Formula  Space group  Method  Result  observed
W2MnB2  Immm  DFT-r2SCAN  L* 79; a* coordinate in CIELAB color space 1; CIELAB b* 5; CIELAB chroma C* 6  -
TiRhAl  P-62m  DFT-r2SCAN  mean ε2 over 800–2500 nm (interband only, no Drude term) 37  -
C16H8F8I4S2  P-1  r2SCAN+rVV10  volume 14.3 Å3/atom  volume = 15.08 Å³/atom (293 K, diffraction)
double perovskite Sr2CuOsO6  -  r2SCAN+U  Cu 3d orbital occupancy per atom 9.2; occupied Cu 3d band centre relative to EF -4.26 eV; Os 5d orbital occupancy per atom 5.1; occupied Os 5d band centre relative to EF -5.50 eV; O 2p orbital occupancy per atom 5.1; occupied O 2p band centre relative to EF -3.72 eV  -
Co5PdPt6  Cmmm  DFT-r2SCAN  nearest-neighbour Co–Co distance 2.60 angstrom; first-neighbor distance r(Co–Pt) 2.62 angstrom; first-neighbor distance r(Pd–Pt) 2.72 angstrom  -
C9H7FeO4  P-1  r2SCAN+rVV10  mean Bader atomic volume of iron 8.9 Å³; mean Bader atomic volume of hydrogen 6.0 Å³; mean Bader atomic volume of carbon 9.0 Å³; mean Bader atomic volume of oxygen 17.7 Å³  -
Cs3ScCl6  C2/c  r2SCAN+rVV10  ΔE(VB1–VB2) 0.00 eV  -
Ta6NbRu5  Immm  DFT-r2SCAN  L* 80; a* coordinate in CIELAB color space 1; CIELAB b* -2; CIELAB chroma C* 2  -